Task: estimate the r2SCAN meta-GGA result for Al2CIrTa3 (Fd-3m).
Answer: volume 14.3 Å³/atom

Q: What does r2SCAN meta-GGA give for NiIr (P4/nmm)?
A: The volume is 12.5 Å³/atom.

Q: What does r2SCAN+U give for CuTiF6 (P-1)?
A: The volume is 12.7 Å³/atom.

Task: estimate the r2SCAN meta-GGA result for Ba7Br2H12 (P-6).
Answer: volume 20.4 Å³/atom

Task: estimate the r2SCAN+rVV10 result for ordered Ga0.5Al0.5Se0.5S0.5 (P3m1).
Answer: volume 23.2 Å³/atom

Task: estimate the r2SCAN meta-GGA result for Sr3Ag2 (P4/mbm).
Answer: volume 34.7 Å³/atom
In the lab, Sr3Ag2 (R-3) shows a volume of 35.54 Å³/atom (diffraction).

Q: What does r2SCAN meta-GGA give for B2Ru2Y (Fddd)?
A: The volume is 14.3 Å³/atom.

Q: What does r2SCAN meta-GGA give for LaBO3 (R3m)?
A: The volume is 12.2 Å³/atom.
Experiment gives LaBO3 (Pnma) a volume of 12.39 Å³/atom (296 K, diffraction).

Q: What does r2SCAN meta-GGA give for Al4AuBa2Pd (Amm2)?
A: The volume is 25.1 Å³/atom.

Task: estimate the r2SCAN meta-GGA result for Cu2Na3S6U (C2/m).
Answer: volume 20.1 Å³/atom

Q: What does r2SCAN+U+rVV10 give for ordered Hf0.5Ti0.5I3 (C2/m)?
A: The volume is 38.1 Å³/atom.

Task: estimate the r2SCAN+rVV10 result for BiCaIn (Pnma).
Answer: volume 30.8 Å³/atom

Task: estimate the r2SCAN+U result for Ce2Mn2O7Ra (I4/mmm).
Answer: volume 13.6 Å³/atom

Q: What does r2SCAN+U give for FeO6PaTc (P-31c)?
A: The volume is 12.0 Å³/atom.

Q: What does r2SCAN meta-GGA give for Ga4Ir3La2Rh (P-4m2)?
A: The volume is 18.9 Å³/atom.

Q: What does r2SCAN meta-GGA give for Al4BaNi (Pmma)?
A: The volume is 20.8 Å³/atom.

Q: What does r2SCAN meta-GGA give for Ca3Hf2P6Zr (C2/m)?
A: The volume is 21.1 Å³/atom.

Q: What does r2SCAN meta-GGA give for InZn (P63/mmc)?
A: The volume is 21.1 Å³/atom.

Task: estimate the r2SCAN meta-GGA result for CaK2O6Se2 (R-3m).
Answer: volume 16.6 Å³/atom

Q: What does r2SCAN meta-GGA give for AuPd2Sc2 (C2/c)?
A: The volume is 17.9 Å³/atom.

Q: What does r2SCAN meta-GGA give for Co23Hf6 (Fm-3m)?
A: The volume is 12.8 Å³/atom.

Task: estimate the r2SCAN+U result for Ni7O24P6 (P-1).
Answer: volume 10.6 Å³/atom

Q: What does r2SCAN meta-GGA give for CaGa2PtZn (Imm2)?
A: The volume is 19.0 Å³/atom.

Task: estimate the r2SCAN meta-GGA result for P2O5 (phosphoric anhydride) (P41212).
Answer: volume 10.0 Å³/atom
In experiments on P2O5 (Pnma), the volume is 11.50 Å³/atom (233 K, diffraction).

Task: estimate the r2SCAN meta-GGA result for IrPY2 (Amm2).
Answer: volume 21.0 Å³/atom

Task: estimate the r2SCAN meta-GGA result for CoRu2V3 (Cmmm).
Answer: volume 13.0 Å³/atom

Q: What does r2SCAN+rVV10 give for I6PdTc (C2/m)?
A: The volume is 34.2 Å³/atom.

Q: What does r2SCAN meta-GGA give for Ir3Sc2Zr (Cmmm)?
A: The volume is 17.1 Å³/atom.

Q: What does r2SCAN meta-GGA give for GaNi6Pt (P-6m2)?
A: The volume is 11.5 Å³/atom.

Q: What does r2SCAN meta-GGA give for CuOSc3 (Pm-3m)?
A: The volume is 16.1 Å³/atom.

Q: What does r2SCAN meta-GGA give for AsRuTi (Pnma)?
A: The volume is 14.9 Å³/atom.

Task: estimate the r2SCAN+rVV10 result for C3H4KN9O3 (P-1).
Answer: volume 10.9 Å³/atom
Measurements on it find a volume of 11.72 Å³/atom (200 K, diffraction).